| Crystal | Space group | Theory | Remark | Formation energy [eV per atom] | measured |
|---|---|---|---|---|---|
| PbCu2O2 | C2/c | vdW-DF2 | - | -0.97 | - |
| hexagonal In₂BP₃O₁₂ | P6₃/m, no. 176 | optB86b-vdW | - | -2.20 | - |
| orthorhombic rubidium copper zirconium sulfide RbCuZrS₃ | Cmcm, no. 63 | HSE06 hybrid DFT | - | -1.44 | - |
| Sc5Pb3 | P63/mcm | r2SCAN+D3 | - | -0.62 | formation enthalpy = -490 kJ/mol (give or take 0.03, by direct synthesis calorimetry) |
| tetragonal Fe₂B | I4/mcm, no. 140 | BLYP | - | -0.19 | formation enthalpy = -71.13 kJ/mol (298 K) |
| tetragonal InPS₄ | I4̄, no. 82 | r2SCAN meta-GGA | - | -0.49 | - |
| hexagonal YNiAl intermetallic | P6̄2m, no. 189 | vdW-DF-cx | - | -0.62 | - |
| trirutile ZnSb₂O₆ | - | r2SCAN meta-GGA | - | -1.60 | - |
| gallium nitride GaN | - | rVV10 | - | -0.49 | formation enthalpy = -100 kJ/mol |
| cubic lanthanum zirconium oxide La₂Zr₂O₇ | Fd3̄m, no. 227 | DFT (PBEsol) | - | -3.57 | formation enthalpy = -4102 kJ/mol (powder, 298 K, high-temperature oxide melt drop solution calorimetry) |
| SrO2 | I4/mmm | HSE06 hybrid DFT | - | -1.90 | formation enthalpy = -153.6 kcal/mol (298 K) |
| Na5Al3F14 | P4/mnc | BEEF-vdW, with its ensemble's spread | - | -3.36 | formation enthalpy = -7580 kJ/mol (298 K, thermochemical tables) |
| cubic Fe₂VSn intermetallic | Fm3̄m, no. 225 | revPBE+D3 | - | -0.10 | - |
| rhombohedral AsI₃ | R3̄, no. 148 | rVV10 | it relaxed far from the starting structure | -0.19 | formation enthalpy = -58.2 kJ/mol, or -0.151 eV/atom (D0_5, trigonal, 298 K) |
| B2 YMg | - | r2SCAN meta-GGA | - | -0.12 | formation enthalpy = -25.2 kJ/mol (powder) |
| A15 Nb₃Sn | - | r2SCAN+D3 | - | -0.25 | NbSn0.3333 (alloy, Pm-3n): formation enthalpy = -21.59 kJ/mol (298 K, Knudsen effusion mass spectrometry at high temperature) |